{"compound": "monoclinic Sn₂Si₃Ge₅", "space_group": "Cm, #8", "system": "point defect In_Sn (site 2 of 2), 1 in 6", "method": "DFT (LDA)", "substitution energy E_sub [eV]": 0.3}
{"compound": "Heusler MnCo2Si", "space_group": "Fm-3m", "system": "(110) surface, 7.9 Å film", "method": "DFT-PBE", "N(E) within ~0.2 eV of EF [states/eV per atom]": 0.682, "spin polarization P close to the Fermi level [%]": 15.77, "max. atomic spin moment ms [μ_B]": 3.568}
{"compound": "TiB", "space_group": "Pnma", "method": "rev-vdW-DF2", "remark": "doubtful: it includes the strain energy of another functional's geometry", "enthalpy of formation [eV atom⁻¹]": -0.8, "measured": "formation enthalpy = -160 kJ/mol, or -0.829 eV/atom (298 K)"}
{"compound": "orthorhombic RuAsP", "space_group": "Pmn2₁, #31", "method": "DFT-PBEsol", "me* [m₀]": 0.69}
{"compound": "monoclinic SnSi₂CGe₂", "space_group": "Cm, #8", "system": "(010) facet, 7.4 Å film", "method": "r2SCAN+D3(BJ)", "ionization energy [eV]": 4.8}
{"compound": "trigonal In₃NPAs", "space_group": "P3m1, #156", "system": "(112̄0) facet, 4.0 Å film", "method": "DFT (r2SCAN)", "CBM depth below vacuum [eV]": 3.7}
{"compound": "2H-MoS2", "space_group": "P63/mmc", "system": "neutral S-on-Mo antisite, under +1% of biaxial strain in the (0001) plane, 24-atom cell", "method": "hybrid DFT (HSE06)", "calculated E_gap (HOMO-LUMO) [eV]": 0.496}
{"compound": "NaCl-type lutetium mononitride", "system": "(001) facet, 11.8 Å film", "method": "DFT-PBE", "ionization energy [eV]": 3.3}
{"compound": "monoclinic TiWGa₆ intermetallic", "space_group": "C2/m, #12", "method": "PET-MAD-S 1.6 (machine-learned potential)", "remark": "without LO-TO splitting", "highest optical phonon frequency at Γ [1/cm]": 268}
{"compound": "orthorhombic Na₁₂Au₂CuAgO₈", "space_group": "Amm2, #38", "method": "WC", "remark": "doubtful: it includes the strain energy of another functional's geometry", "enthalpy of formation [eV atom⁻¹]": -1.1}
{"compound": "rocksalt titanium mononitride", "space_group": "Fm3̄m, #225", "system": "(110) facet, 17.8 Å film", "method": "DFT (r2SCAN)", "E_vac − EF [eV]": 3.0, "measured": "TiN (Fm-3m): work function = 3.74 eV"}
{"compound": "orthorhombic MgZn₄S₅ (magnesium zinc sulfide)", "space_group": "Imm2, #44", "method": "PET-OMat-S (machine-learned potential)", "enthalpy of formation [eV atom⁻¹]": -0.9}
{"compound": "trigonal Pb₂SnSe₃ (lead tin selenide)", "space_group": "P3̄m1, #164", "system": "(112̄0) facet, 6.4 Å film", "method": "DFT-PBEsol", "E_surf [J m-2]": 0.6}
{"compound": "Na₂ReI₃Br₃", "system": "ultrathin sheet", "method": "DFT (r2SCAN)", "max. atomic spin moment ms [μ_B]": 2.518}
{"compound": "monoclinic Al₂B₂N₃P", "space_group": "Cm, #8", "method": "PET-MAD-S 1.6 (machine-learned potential)", "bulk modulus B0 [GPa]": 153}
{"compound": "orthorhombic TiNiGe₂ (titanium nickel germanide)", "space_group": "Pmn2₁, #31", "system": "(100) facet, 7.7 Å film", "method": "DFT-PBEsol", "N(E) within ~0.2 eV of EF [states/eV per atom]": 0.613}
{"compound": "alpha-HGaO2", "space_group": "Pnma", "method": "DFT-PBEsol", "unit-cell parameter a [Å]": 9.809, "unit cell dimension b [Å]": 2.975, "unit-cell parameter c [Å]": 4.466, "D_calc [g/cc]": 5.236, "mean NN distance [Å]": 1.387, "smallest interatomic separation [Å]": 1.054, "measured": "a = 9.779, b = 2.966, c = 4.516 Å (diffraction, on the paper's own axes), density = 5.23 g/cm³ (orthorhombic, 298 K)"}
{"compound": "orthorhombic Zr₂SnGeO₈", "space_group": "Immm, #71", "method": "rigid-ion Morse (force field)", "volume [Å^3/atom]": 12}
{"compound": "NaCl-type yttrium arsenide", "system": "point defect Si_As, 1 in 16", "method": "MACE-MPA-0 (machine-learned potential)", "substitution energy E_sub [eV]": 2.1}
{"compound": "rhombohedral KLiTaNbO₆", "space_group": "R3, #146", "method": "DFT-PBEsol", "enthalpy of formation [eV atom⁻¹]": -2.7}
{"compound": "orthorhombic Zn₄Te₂SSe", "space_group": "Amm2, #38", "method": "DFT (LDA)", "enthalpy of formation [eV atom⁻¹]": -0.5}
{"compound": "orthorhombic Fe₄Pt₅Ni₇ intermetallic", "space_group": "Cmm2, #35", "method": "DFT-PBEsol", "calculated E_gap [eV]": 0.0}
{"compound": "diamond cubic silicon", "space_group": "Fd3̄m, #227", "method": "DFT (r2SCAN)", "unit-cell parameter a [Å]": 5.441, "measured": "a = 5.43 Å (298 K)"}
{"compound": "trigonal MoSeS (molybdenum sulfide selenide)", "space_group": "P3̄m1, #164", "system": "ultrathin sheet, 1 layer", "method": "PBE+D3(BJ)", "mean NN distance [Å]": 2.447, "distance between the outermost atomic planes [Å]": 3.245, "unit-cell parameter a [Å]": 3.216}